Computed values

V5Si [Cmmm], at 4.5 GPa; LDA; density of states within about 0.2 eV of the Fermi level: 0.986 states/eV per atom
δ′-NbN [P6_3/mmc], +1.6% uniaxial strain along [0001]; r2SCAN; density of states within about 0.2 eV of the Fermi level: 0.180 states/eV per atom; mean Fermi velocity: 4.150 10⁵ m/s; Drude plasma energy (mean over directions): 2.821 eV; Drude plasma energy (in the basal plane): 2.655 eV; Drude plasma energy (along c): 3.128 eV; resistivity times mean free path, ρλ (mean over directions): 28.36 10⁻¹⁶ Ω m² [expt.: NbN (Fm-3m): plasma energy = 7.17 eV (film, 295 K, Drude-Lorentz fit to published optical spectra)]
TiVWSi6 [Fmm2]; LDA; volume: 13.1 Å³ per atom
YGa2AlN4 [Pmm2]; PBEsol; hole mass (harmonic mean over directions): 1.922 m_e; shear modulus (Hill average): 59.22 GPa; Young's modulus (Hill average): 157.8 GPa; Poisson's ratio (Hill average): 0.332; longitudinal speed of sound in a polycrystal: 6.749 km/s
ordered SnS0.4Se0.4Te0.2 [R3m]; PET-MAD-S 1.6 (machine-learned potential) (remark: without LO-TO splitting); top optical phonon: 228 cm⁻¹
CaPbScIn [F-43m]; PET-OMAD-S (machine-learned potential); energy of formation: -0.42 eV per atom
Sr2AgAuAsPO8 [Amm2]; PBEsol+D3(BJ); energy of formation: -1.90 eV per atom
γ-H4NI; BEEF-vdW; lowest optical phonon at the zone centre (negative if imaginary): 47.16 cm⁻¹
CuGaSTe [P-3m1]; LDA; lowest optical phonon at the zone centre (negative if imaginary): 12.66 cm⁻¹
InGa2BSb4 [R3m]; PBEsol; elastic constant C33: 120.1 GPa; elastic constant C44: 27.27 GPa; Poisson's ratio (Hill average): 0.275; Vickers hardness (empirical estimate): 4.393 GPa; longitudinal speed of sound in a polycrystal: 4.042 km/s; transverse speed of sound in a polycrystal: 2.252 km/s
Pb4CdS5 [I4/m]; PBEsol (remark: without LO-TO splitting); top optical phonon: 227 cm⁻¹
BaRh2Sb2 [I4/mmm]; rVV10; density of states within about 0.2 eV of the Fermi level: 0.859 states/eV per atom
α-cristobalite SiO2 [P4_12_12], -1% biaxial strain in the (100) plane; BKS (force field); volume: 12.9 Å³ per atom [expt.: unstrained SiO2 (P41212): volume = 14.40 Å³/atom (338 K, diffraction)]
KRb2Cu3As2 [R-3m]; PBEsol; mean electron mass: 0.43 electron masses
Pb3O4 [Pbam]; PET-MAD-S 1.6 (machine-learned potential); volume: 17.0 Å³ per atom [expt.: Pb3O4 (P42/mbc): volume = 18.20 Å³/atom (293 K, diffraction)]
HfWGa [Imma]; HISS; calculated band gap: 0.00 eV
Ba6SnS8 [Fm-3m]; PBEsol (remark: doubtful); static permittivity: 13.1
Mg4Cl3FAt4 [I-42m]; PET-MAD-S 1.6+D3(BJ) (machine-learned potential); volume: 27.4 Å³ per atom
ordered Mg0.5Cd0.5Cl [C2/m]; LAK; calculated band gap: 0.51 eV
Nb2FePtSn2 [I-42d], -1.5% biaxial strain in the (100) plane; HSE06; lattice constant c: 11.88 Å; density: 10.21 g/cm³; mean distance to the nearest neighbour: 2.572 Å; shortest distance from Sn to its first shell of neighbours: 2.572 Å; longest distance from Sn to its first shell of neighbours: 3.282 Å; strain normal to the (100) plane: 1.316 %
ZrNb2C2 [R-3m], on the lattice of TaNb2C2; r2SCAN; density of states within about 0.2 eV of the Fermi level: 0.241 states/eV per atom; Drude plasma energy (mean over directions): 3.695 eV; Drude plasma energy (in the basal plane): 3.852 eV; Drude plasma energy (along c): 3.359 eV; resistivity times mean free path, ρλ (mean over directions): 21.41 10⁻¹⁶ Ω m²; resistivity times mean free path, ρλ (in the basal plane): 19.92 10⁻¹⁶ Ω m²
MoGe [Pm-3m]; HSEsol (remark: doubtful); mean Fermi velocity: 5.201 10⁵ m/s
K6O2Te [P-31m]; PBEsol; mean electron mass: 0.35 electron masses
Ca3In2O6 [I4/mmm]; r2SCAN+D3(BJ); hole mass (harmonic mean over directions): 0.899 m_e
rock-salt SnS [Fm-3m]; PBEsol; volume: 23.6 Å³ per atom [expt.: volume = 24.39 Å³/atom (diffraction)]
YCuMnGe2 [I-4m2], +1.5% uniaxial strain along [110]; LDA; volume: 16.2 Å³ per atom
Ni3Pb [Pm-3m]; HSE06 (remark: without LO-TO splitting); top optical phonon: 227 cm⁻¹
MgS [R3m]; r2SCAN; volume: 22.7 Å³ per atom [expt.: MgS (Fm-3m): volume = 17.61 Å³/atom (diffraction)]
TiSHI [R3m]; HSE06+D3 (remark: without LO-TO splitting); top optical phonon: 1016 cm⁻¹
Fe2CoPtNi2 [P4mm], -2.4% biaxial strain in the (110) plane; PET-OMat-S (machine-learned potential); lowest optical phonon at the zone centre (negative if imaginary): 77.42 cm⁻¹
YRuCu [Imma], -1% biaxial strain in the (001) plane; r2SCAN; density of states within about 0.2 eV of the Fermi level: 0.557 states/eV per atom; energy relative to the unstrained cell: 2.039 meV/atom; mean in-plane stress, positive in tension: -2.031 GPa
NaInZrF6 [P312]; HSE06; lowest optical phonon at the zone centre (negative if imaginary): 43.44 cm⁻¹